Calculated properties

According to LC-ωPBE, Nb3Se5Cl7 (P21/m) (on the r2SCAN+rVV10 structure) has a calculated smallest direct band-gap energy Eg,dir of 6.99 eV. As measured, it has a band gap of 1.49 eV (monoclinic, 300 K).

At the r2SCAN+D4 level, monoclinic LiV3O8 (lithium vanadium oxide) (P21/m) (remark: the highest of several in any direction) shows a Γ-point LO phonon wavenumber of 1069 cm^-1.

According to AM05, AlO(OH) (Pmn21) has a K0 of 171 GPa. In the lab, AlO(OH) (Pmn21) shows a bulk modulus of 152 GPa (powder, static compression).

At the PBE+D3 level, zinc-blende InAs shows a K0 of 54 GPa. In the lab, it shows a bulk modulus of 58 GPa.

At the revPBE+D3 level, orthorhombic Cs2AgF4 (cesium silver fluoride) (Cmce) shows a mean atomic volume of 22.8 Å^3/atom. As measured, Cs2AgF4 (I4/mmm) has a volume of 21.27 Å³/atom (diffraction).

According to rev-vdW-DF2, perovskite BaZrS3 (Pnma) has a lattice constant a of 7.108 Å, a b-axis lattice constant of 9.980 Å and a length of lattice vector c of 6.986 Å. When it is measured, a = 7.056, b = 9.962, c = 6.996 Å (distorted perovskite (GdFeO3 type), single crystal, 100 K, Pnma setting, single-crystal X-ray diffraction, on the paper's own axes).

At the LAK level, rock-salt PbSe (Fm-3m) shows a mean atomic volume of 31.7 Å^3/atom. As measured, it has a volume of 28.45 Å³/atom (120 K, diffraction).

At the G0W0 and the Bethe-Salpeter equation, for the lowest exciton, which may be dark or indirect level, cubic K2Te (potassium telluride) (Fm-3m) (at the r2SCAN+rVV10 geometry) shows a calculated opt. band gap of 3.52 eV.